Simulation summary

We ran DFT (r2SCAN) on Mn2Ir [Cmcm] and found that its formation energy is -0.41 eV per atom.

We ran r2SCAN+U on MnSi₂O₆ [P4₂/mnm, no. 136] and found that its density is 4.62 g/cm³ and its energy above competing phases is 105 meV/atom.

When CaSrSi [Pnma, no. 62] is calculated with DFT (r2SCAN), the formation energy is -0.55 eV per atom.

We ran DFT (r2SCAN) on In₂Zr₃N [P4₁32, no. 213] and found that its volume is 18.3 Å³ per atom.

We ran DFT (r2SCAN) on In₃Hg₂Ag₃Te₈ [P4̄, no. 81] and found that its volume is 34.4 Å³ per atom.

We ran r2SCAN+rVV10 on GaBiS₃ [P2₁/m, no. 11] and found that its formation energy is -0.58 eV per atom.

When Bi₂InNaCs₂ [Ibam, no. 72] is calculated with r2SCAN+rVV10, the formation energy is -0.57 eV per atom.

We ran hybrid DFT (HSE06) on Sn₂Bi₂Te₅ [P3̄m1, no. 164] and found that its computed least direct gap is 0.81 eV.

In the lab, SrNb2O6 (P21/c) shows a volume of 13.18 Å³/atom (diffraction). When monoclinic strontium metaniobate is calculated with hybrid DFT (HSE06), the volume is 13.2 Å³ per atom.

When AgAsSe2 (phase not stated) is measured, the formation enthalpy is -54.4 kJ/mol (298 K, EMF). We ran r2SCAN+rVV10 on AgAsSe₂ [R3̄m, no. 166] and found that its formation energy is -0.10 eV per atom.

We ran r2SCAN+rVV10 on CoFe₇ [Im3̄m, no. 229] and found that its net magnetic moment is 2.52 μB per atom.

We ran Boltzmann equation in r2SCAN+rVV10 on Bi₂LaO₄I [P4/mmm, no. 123] and found that its share of the lattice thermal conductivity that is tunnelling between modes at 300 K by the Boltzmann equation in r2SCAN is 3.08 %, its ratio of the lattice thermal conductivity in r2SCAN with dispersion forces at 300 K in the best direction to that in the worst is 5.17, its lattice thermal conductivity in r2SCAN with dispersion forces at 300 K in the worst direction is 1.65 W/(m K), its mean width of the phonons, as a share of their frequency, in r2SCAN with dispersion forces at 300 K is 2.9 % and its mean lattice thermal conductivity at 300 K by the Boltzmann equation in r2SCAN is 6.23 W/(m K).

We ran r2SCAN+rVV10 on InLuO₃ [P6₃cm, no. 185] and found that its shear modulus is 65 GPa and its Young's modulus is 173 GPa.

We ran DFT (r2SCAN) on Sn₂La [Cmmm, no. 65] and found that its volume is 29.7 Å³ per atom.

We ran r2SCAN, of the electrons alone, at long wavelengths on Ti₃Sr₂O₈ [C2/m, no. 12] and found that its refractive index is 2.086 and its birefringence is 0.299.

When SiTe2 [C2/c] is calculated with r2SCAN+rVV10, the lattice thermal conductivity along a at 300 K by the Boltzmann equation in r2SCAN is 1.29 W/(m K), the lattice thermal conductivity along b at 300 K by the Boltzmann equation in r2SCAN is 0.95 W/(m K), the lattice thermal conductivity along c at 300 K by the Boltzmann equation in r2SCAN is 0.93 W/(m K), the free path beyond which half of the heat is carried at 300 K by the Boltzmann equation in r2SCAN is 23.8 nm, the mean lattice thermal conductivity with one isotope of each element at 300 K by the Boltzmann equation in r2SCAN is 1.08 W/(m K) and the share of the heat-carrying phonons' scattering that is by four-phonon collisions at 300 K by the Boltzmann equation in r2SCAN is 13.0 %.

In the lab, Al2O3 (R-3c) shows a band gap of 8.8 eV. When α-Al2O3 [R-3c] is calculated with hybrid DFT (HSE06), the computed band gap is 8.16 eV.

When the (100) surface plane of cobalt orthosilicate [Pnma, no. 62] is calculated with DFT (r2SCAN), the surface energy is 0.86 J/m².

We ran HSE06+D3 on Sn₂BeMgP₄ [I4̄, no. 82] and found that its volume is 21.3 Å³ per atom.

We ran r2SCAN+U on almandine garnet Al₂Fe₃Si₃O₁₂ (remark: without LO-TO splitting) and found that its highest zone-center phonon frequency is 1040 cm⁻¹.

Measurements on Ni3V2O8 (Cmce) find an ordered moment of 2.28 μB (single crystal, for Ni, 0.1 K, single-crystal neutron diffraction). We ran r2SCAN+U+rVV10 on kagome-staircase nickel orthovanadate (remark: the magnetic order is undecided) and found that its largest atomic moment is 1.68 μB, its magnetisation is 0.17 T and its lead of parallel spins over the best other order is 0.0 meV per magnetic atom.

When MnZn₃S₄ [I4̄2m, no. 121] is calculated with r2SCAN+U, the volume is 20.3 Å³ per atom.

We ran Meep, on r2SCAN with the gap of HSE06 on corundum-type Ta₂Mg₄O₉ and found that its efficiency of a flat lens's zone at 633 nm is 21.1 %.

We ran DFT (r2SCAN) on Be₄Pt₅Na [P4/mmm, no. 123] and found that its bulk modulus is 157 GPa.

When Pt₃Se₄ [R3̄m, no. 166] is calculated with DFT (r2SCAN), the density is 10.30 g/cm³, the energy above competing phases is 28 meV/atom, the cohesive energy is 4.27 eV/atom and the states at Fermi level is 0.32 per eV per atom.

We ran DFT (r2SCAN) on the (100) surface plane of BeHg₄Se₅ [I4̄, no. 82] and found that its ionization potential is 5.48 eV.

In the lab, AgGaSe2 (I-42d) shows a thermal conductivity of 1.1 W/(m K) (single crystal, in the basal plane). When chalcopyrite silver gallium selenide [I4̄2d, no. 122] (temperature: 300) is calculated with hybrid DFT (HSE06), the lattice thermal conductivity in its best direction at 300 K by the Boltzmann equation in HSE06 is 1.25 W/(m K), the mean lattice thermal conductivity with one isotope of each element at 300 K by the Boltzmann equation in HSE06 is 1.23 W/(m K), the share of the heat-carrying phonons' scattering that is by four-phonon collisions at 300 K by the Boltzmann equation in HSE06 is 25.9 %, the free path beyond which half of the heat is carried at 300 K by the Boltzmann equation in HSE06 is 34.2 nm, the lattice thermal conductivity along a at 300 K by the Boltzmann equation in HSE06 is 1.25 W/(m K) and the lattice thermal conductivity along b at 300 K by the Boltzmann equation in HSE06 is 1.25 W/(m K).

Measurements on PdHf (Cmcm) find a formation enthalpy of -134.8 kJ/mol (high-temperature mixing calorimetry at 1400 K). We ran DFT (r2SCAN) on PdHf [Cmcm, no. 63] and found that its formation energy is -0.70 eV per atom.

We ran r2SCAN+rVV10 on the (100) surface plane of ZnCdGe₂P₄ [I4̄, no. 82] and found that its surface energy is 0.95 J/m².

We ran r2SCAN+rVV10 on Zn₃LiSe₄ [I4̄2m, no. 121] and found that its plasma frequency along a is 2.88 eV, its plasma frequency along b is 2.88 eV, its plasma frequency along c is 2.89 eV and its highest plasma frequency of any direction is 2.89 eV.

We ran DFT (r2SCAN) on the (131) surface plane of Ag₄SrGe₂ [Cmmm, no. 65] and found that its work function is 4.04 eV.

We ran DFT (r2SCAN) on the (311) surface plane of Co₂Ta₄N [Fd3̄m, no. 227] and found that its surface energy is 3.07 J/m².